Crystal, Space group, Case, Theory, Computed band gap [eV], measured
bulk Janus 3R-molybdenum sulfide selenide, -, -, HSE06@PBE, 1.10, "MoSeS (Janus 1H monolayer, P3m1): optical gap 1.75 eV (monolayer, 77 K, photoluminescence)"
MoVN2(10-10) surface, "P-3m1, #164", thickness t = 7.2 Å, DFT-r2SCAN, 0.00, -
CaF2-type nickel disilicide(110) surface, -, thickness t = 9.5 Å, DFT-PBEsol, 0.00, -
BiFe2V2As, "P-4m2, #115", -, r2SCAN+rVV10, 0.48, -